Computed values

GFN1-xTB (tight binding) gives Co1 Ni3 Si8 (Cmmm) (uniaxially strained by +1.6% along [010]) a cell volume per atom of 14.6 A^3/atom.

GGA-PBE gives Hf1 In2 Mn1 Si2 (P-3m1) a cell volume per atom of 18.5 A^3/atom.

SevenNet-l3i5 (machine-learned potential) predicts that Na2Ag3Cl5 (C2/m) (-2% biaxial strain in the (100) plane) has a cell volume per atom of 22.3 A^3/atom.

PBE+D3(BJ) gives NaTlO2 (R-3m) a cell volume per atom of 13.9 A^3/atom.

Experimentally, Te1 Zn1 (F-43m) has a volume of 28.22 Å³/atom (diffraction). DFT-LDA gives Te1 Zn1 a cell volume per atom of 27.3 A^3/atom.

When unstrained Sb2O3 (Fd-3m) is measured, the volume is 17.34 Å³/atom (diffraction). rev-vdW-DF2 gives senarmontite (Sb2O3) (biaxially strained by +1% in the (001) plane) a cell volume per atom of 17.3 A^3/atom.

Stillinger-Weber (force field) predicts that Hg1 Se1 Te2 Zn2 (P3m1) has a cell volume per atom of 27.9 A^3/atom.

MACE-MPA-0 (machine-learned potential) predicts that B2 IrAl (uniaxially strained by -2% along [111]) has a cell volume per atom of 13.5 A^3/atom.

Experiment gives unstrained Mo1 N1 (P63mc) a volume of 10.01 Å³/atom (diffraction). GGA-PBEsol gives Mo1 N1 (P63/mmc) (biaxially strained by -2% in the (0001) plane) a cell volume per atom of 9.5 A^3/atom.

rSCAN predicts that CdAl4O7 (C2/c) (+1.2% uniaxial strain along [100]) has a cell volume per atom of 12.2 A^3/atom.

rev-vdW-DF2 gives Hf1 Pd1 Se4 (P2/m) (biaxially strained by +3% in the (100) plane) a cell volume per atom of 23.2 A^3/atom.

PET-OMat-S (machine-learned potential) gives Hf1 O6 Sr2 Ti1 (P4/mmm) a cell volume per atom of 13.3 A^3/atom.

GGA-PBE gives Ag2 Nb1 O6 Ta1 (R3) a cell volume per atom of 12.5 A^3/atom.

PBE+U predicts that Co1 Cu2 F6 Ni1 (R-3) has a cell volume per atom of 11.9 A^3/atom.

GFN1-xTB (tight binding) predicts that As1 Ga1 In3 P3 (R3m) has a cell volume per atom of 25.6 A^3/atom.

GGA-PBEsol predicts that La2NiSiS6 (P4/mmm) (at 15 GPa) has a cell volume per atom of 16.5 A^3/atom.

GGA-PBEsol gives Al7 Cu2 Ru5 (P4/mmm) (biaxially strained by +2.4% in the (001) plane) a cell volume per atom of 13.5 A^3/atom.

LAK gives ordered Si0.125Ge0.875 (P3m1) a cell volume per atom of 23.7 A^3/atom.

PET-OMAD-S (machine-learned potential) predicts that ZrTiTa2Ir4Si4 (Pm) has a cell volume per atom of 14.8 A^3/atom.

MACE-MPA-0 (machine-learned potential) predicts that Al1 In1 P1 Sb1 (P3m1) has a cell volume per atom of 28.1 A^3/atom.

DFT-LDA predicts that Ge2 Se3 Sn2 Te3 (Cm) has a cell volume per atom of 25.2 A^3/atom.

MACE-MPA-0 (machine-learned potential) gives Re1 Ru9 (P-6m2) (biaxially strained by +1% in the (0001) plane) a cell volume per atom of 14.2 A^3/atom.

Measurements on N1 Ti1 (Fm-3m) find a volume of 9.51 Å³/atom (diffraction). GFN1-xTB (tight binding) predicts that N1 Ti1 (P63/mmc) has a cell volume per atom of 9.8 A^3/atom.

MACE-MPA-0 (machine-learned potential) gives C3 Ge1 Pb3 Sn1 (Pmm2) a cell volume per atom of 20.7 A^3/atom.